How well do first-principles methods describe TcCl4 (Pbca)?

Density. Measurements give 3.3 g/cm³. Calculations give 3.28 g/cm³ with r²SCAN+rVV10.

Curie-Weiss temperature. Measurements give 57 K and -57 K (crude Curie-Weiss fit to three higher-temperature points, magnetic susceptibility). Calculations give -30 K with r²SCAN+rVV10.

Volume. Measurements give 24.14 Å³/atom (100 K, diffraction) and 24.69 Å³/atom (diffraction). Calculations give 24.29 Å³/atom with r²SCAN+rVV10.